MACE-MPA-0 (machine-learned potential) run on WMnCo2P2 (Pmn21) finished: lowest ω_opt(Γ) (< 0 if imaginary) = 94.95 cm-1
PW91 run on WO3 (P4/nmm), +2.25% uniaxial strain along [001] finished: V/N = 14 Å3/atom; vs expt.: unstrained WO3 (P4/nmm): volume = 13.83 Å³/atom (diffraction)
GGA-PBEsol run on RuIr (P4/mmm) finished: E_form = 0.0 eV atom⁻¹
GGA-PBEsol run on Pb2Si3CGe4 (R3m), pressurized to 3 GPa finished: V/N = 21 Å3/atom